First-principles data

Calculations on KCaCl3 in Pm-3m with LAK yield an atomic volume of 30.6 Å³/atom. With PET-MAD-S 1.6 (machine-learned potential), we obtain for ordered InTe0.5S0.5 in P21/m, #11 an atomic volume of 29.7 Å³/atom. With DFT (PBE), we obtain for ordered AgCl0.5Br0.5 in R-3m, #166 ((0001)-plane biaxial strain: -1.5%) an atomic volume of 23.2 Å³/atom. With DFT-LDA, we obtain for Sr2HfTiO6 in I4/m an atomic volume of 12.3 Å³/atom. Calculations on MnNiP in P-62m (+0.8% biaxial strain in the (0001) plane) with PET-OMat-S (machine-learned potential) yield an atomic volume of 11.4 Å³/atom. With r2SCAN+rVV10, we obtain for rock-salt PbSe in Fm-3m (started as R3m) an atomic volume of 28.9 Å³/atom. As measured, it has a volume of 28.45 Å³/atom (120 K, diffraction). With PBE+U, we obtain for CsRb2CrF7 in P4/mbm an atomic volume of 19.3 Å³/atom. Calculations on Cd6S4SeTe in P3m1, #156 with DFT (PBEsol) yield an atomic volume of 26.7 Å³/atom. With DFT (PBEsol), we obtain for hcp Cu in P63/mmc, #194 an atomic volume of 11.4 Å³/atom. Experimentally, Cu (Fm-3m) has a volume of 11.58 Å³/atom (diffraction). Calculations on K5CuSb2 in R-3m, #166 ((0001)-plane biaxial strain: -1.2%) with DFT-LDA yield an atomic volume of 32.0 Å³/atom. With DFT (PBE), we obtain for CdInGaO4 in Imma, #74 an atomic volume of 13.2 Å³/atom. Calculations on S in Pm-3m, #221 (uniaxial strain ε = +0.5% along [111]) with DFT (PBE) (remark: doubtful: the k-mesh, or the interpolation on it, may be too coarse) yield an atomic volume of 17.1 Å³/atom. In experiments on unstrained S (Fddd), the volume is 26.15 Å³/atom (293 K, diffraction). With DFT (PBEsol), we obtain for Cs2HfVBr6 in P-3m1, #164 an atomic volume of 30.0 Å³/atom. With vdW-DF-cx, we obtain for Li2PbSn in P4/mmm, #123 an atomic volume of 21.4 Å³/atom. Calculations on Ge3Si3N8 in Pm (-1.5% uniaxial strain along [100]) with DFT (PBE) yield an atomic volume of 11.5 Å³/atom. Calculations on HgZn3S3Te in Cm with Stillinger-Weber (force field) yield an atomic volume of 23.1 Å³/atom. With DFT (PBE), we obtain for hexagonal MoP an atomic volume of 14.5 Å³/atom. Experimentally, it has a volume of 14.35 Å³/atom (diffraction). With SevenNet-0 (machine-learned potential), we obtain for TiO2 in P3221, #154 an atomic volume of 20.1 Å³/atom. In experiments on TiO2 (P42/mnm), the volume is 10.39 Å³/atom (300 K, diffraction). With r2SCAN meta-GGA, we obtain for SrZn2Ge2 in I4/mmm, #139 an atomic volume of 20.3 Å³/atom. Calculations on Co3Ni2Si10 in C2/m (+2.4% biaxial strain in the (001) plane) with DFT (PBE) yield an atomic volume of 13.3 Å³/atom. Calculations on Zn5Se2Te3 in R3m with MACE-MPA-0 (machine-learned potential) yield an atomic volume of 27.4 Å³/atom. With DFT (PBE), we obtain for InVC2 in P3m1, #156 (uniaxial strain ε = -1% along [0001]) an atomic volume of 14.0 Å³/atom. With DFT-LDA, we obtain for B2 CoAl in Pm-3m, #221 an atomic volume of 10.9 Å³/atom. Calculations on Si-II with DFT-LDA yield an atomic volume of 14.8 Å³/atom. As measured, Si (Fd-3m) has a volume of 20.02 Å³/atom (298 K, diffraction).